First-principles data

1. monoclinic HfZrTiS3Se3 [Cm]: BEEF-vdW formation energy per atom -1.39 eV/atom
2. ZrCo4P2 [P42/mnm], (001) surface, 5.2 Å film: r2SCAN meta-GGA magnetization M 0.83 μB per atom
3. rhombohedral Ba2BiTaO6 [R-3], yttrium atom occupying a tantalum lattice site, substituted fraction x = 1/4: r2SCAN meta-GGA largest local magnetic moment (spin contribution) 0.189 Bohr magnetons
4. trigonal Sr3VSi2O8 [P-3m1], neutral missing strontium atom (6-fold site), supercell of 42 atoms: HSE06 hybrid DFT (remark: doubtful) calculated widest band gap in the vicinity of the Fermi level 1.830 eV
5. orthorhombic MnSbSe2Br(010) [Pnma], 7.9 Å thick: DFT (PBEsol) (remark: not the ground state) largest local magnetic moment (spin contribution) 4.292 Bohr magnetons
6. K4OBr2 [I4/mmm], neutral K vacancy (14-fold site), 35-atom cell: DFT (PBEsol) calculated widest band gap in the vicinity of the Fermi level 1.338 eV, calculated HOMO-LUMO gap 0.000 eV
7. rhombohedral RuCo3Ge3Si [R3]: DFT-LDA DOS near E_F (about ±0.4 eV) 0.691 states/eV per atom, spin polarisation of the electronic states near the Fermi level -9.51 %, largest local magnetic moment (spin contribution) 0.153 Bohr magnetons
8. tetragonal Zr3GeO8 [I-42m], rhenium atom occupying a zirconium lattice site (4-fold site), doped with 16.7% rhenium: DFT (PBEsol) total magnetic moment per cell 3 Bohr magnetons
9. orthorhombic CoNiSi [Pnma], magnesium atom occupying a silicon lattice site, substituted fraction x = 1/8: r2SCAN meta-GGA (remark: doubtful: the average over energy may be far from the value at the Fermi level itself, and can even change the other way) DOS near E_F (about ±0.4 eV) 0.447 states/eV per atom
10. CeRu4Sn6 [I-42m], (001) surface, 14.6 Å film: SevenNet-0 (machine-learned potential) E_surf 0.78 J/m2
11. monoclinic RbTaSBr4 [C2], neutral missing bromine atom (3-fold site), supercell of 28 atoms: r2SCAN0 calculated widest band gap in the vicinity of the Fermi level 1.956 eV, calculated HOMO-LUMO gap 1.675 eV, total magnetic moment per cell 1 Bohr magnetons, largest local magnetic moment (spin contribution) 0.447 Bohr magnetons
12. rhombohedral Pt2S3 [R-3m], copper atom occupying a platinum lattice site (3-fold site), substituted fraction x = 1/12: r2SCAN+rVV10+SOC DOS near E_F (about ±0.4 eV) 0.240 states/eV per atom
13. GaSe [P-6m2], Pb substituting for Se (site 2 of 2), 1 in 16: optB88-vdW calculated widest band gap in the vicinity of the Fermi level 0.215 eV, calculated HOMO-LUMO gap 0.000 eV [measured: undoped GaSe (layered bulk, P-6m2): band gap = 2.1 eV (photoluminescence)]
14. monoclinic ordered In0.625Al0.375As [Pm], neutral missing indium atom (site 5 of 5), supercell of 32 atoms: HSE06 hybrid DFT calculated widest band gap in the vicinity of the Fermi level 0.855 eV, calculated HOMO-LUMO gap 0.000 eV
15. hexagonal Hf3Ti3Ge2Si [P-62m]: r2SCAN+SOC DOS near E_F (about ±0.2 eV) 0.479 states/eV per atom
16. trigonal HfZr2B6 [P-31m], neutral missing boron atom, 27-atom supercell, referenced to the pure elements: PET-MAD-S 1.6 (machine-learned potential) defect formation enthalpy ΔH_f 2.52 eV